At the HSE06 with spin-orbit coupling level, LaVO4 [P21/c] (on the r2SCAN structure) shows a theoretical lowest direct bandgap of 5.25 eV.
Experimentally, Y2S3 (P21/m) has a band gap of 2.58 eV (monoclinic). At the G0W0 from PBE level, δ-yttrium sulfide [P21/m] (geometry optimized with r2SCAN) shows a theoretical lowest direct bandgap of 2.73 eV.
In the lab, Bi2S3 (Pnma) shows a smallest direct gap of 1.7 eV (electrodeposited film). At the r2SCAN0 level, bismuthinite (bismuth sulfide) [Pnma] shows a theoretical lowest direct bandgap of 2.98 eV.
Measurements on AgBiP2Se6 (R-3) find a smallest direct gap of 1.67 eV (at 20 K, by thermoreflectance, on a thin flake). At the HISS level, AgBiP2Se6 [R-3] (after r2SCAN+rVV10 structural relaxation) shows a theoretical lowest direct bandgap of 2.35 eV.
According to r2SCANh, strontium zirconate [Pnma] has a theoretical lowest direct bandgap of 5.18 eV.
Experimentally, MnP4 (monoclinic 8-layer (8L), C2/c) has a band gap of 0.28 eV (single crystal, thermal gap, twice the resistivity activation energy, resistivity vs temperature). According to mTASK, 2-manganese tetraphosphide (geometry optimized with r2SCAN) has a theoretical lowest direct bandgap of 0.91 eV.
At the RPBE level, zinc-blende beryllium sulfide [F-43m] shows a theoretical lowest direct bandgap of 5.65 eV.
In experiments on TlInSe2 (I4/mcm), the smallest direct gap is 1.36 eV (TlSe type, single crystal, forbidden direct transition fit, optical absorption). According to HSE06, corrected for spin-orbit coupling, tetragonal TlInSe2 [I4/mcm] has a theoretical lowest direct bandgap of 1.04 eV.